We ran PBE+U on RbTl2CrF6 [Fm-3m] and found that its E_f is -2.7 eV atom⁻¹. We ran DFT (LDA) on BaCd2S3 [Cmmm] (pressurized to 4 GPa) and found that its density of states N(E) averaged over approximately EF ± 0.2 eV is 0.153 states/eV per atom. When HfNF [F-43m] is calculated with GW (G0W0 from LDA) (remark: doubtful: the step to a band edge, which was taken from another method's bands, may not hold here), the theoretical Eg^dir is 5.608 eV. When MgCd2PAs [P3m1] (ε_[11-20] = +2.4%, uniaxial) is calculated with DFT-PBEsol, the lattice constant a is 4.205 Å, the length of lattice vector c is 6.774 Å, the ρ is 5.587 g/cm^3, the average nearest-neighbor distance is 2.674 Å, the distance from cadmium to the closest atom in its first coordination shell is 2.626 Å and the maximum distance from Cd to its first-shell neighbors is 3.076 Å. We ran MACE-MPA-0 (machine-learned potential) on InGa2As3 [Imm2] (-0.5% (010) biaxial strain) and found that its lowest q = 0 optical phonon frequency ν_opt (minus sign if imaginary) is 59.54 cm⁻¹. We ran HSE06@PBE on HfGeSiO6 [P2] and found that its theoretical Eg^dir is 6.112 eV. When LiNbO3-type magnesium metasilicate is calculated with DFT-PBE, the lowest q = 0 optical phonon frequency ν_opt (minus sign if imaginary) is 270.9 cm⁻¹, the relative permittivity εr (electronic contribution, averaged over directions) is 3.365, the polarization-averaged long-wavelength refractive index is 1.835 and the optical birefringence (extraordinary minus ordinary) is 0.011. As measured, MgSiO3 (Pbca) has an electronic permittivity of 2.66 (along c, 60 K, polarised infrared reflectance). As measured, MgSiO3 (clinoenstatite) has a refractive index of 1.66 (at 589 nm, single listed index). As measured, MgSiO3 (enstatite, Pbca) has a size of the birefringence of 0.01 (at 589 nm). When a two-dimensional crystal of ZrSn3S8 is calculated with HSE06@PBE, the electron affinity is 5.5 eV.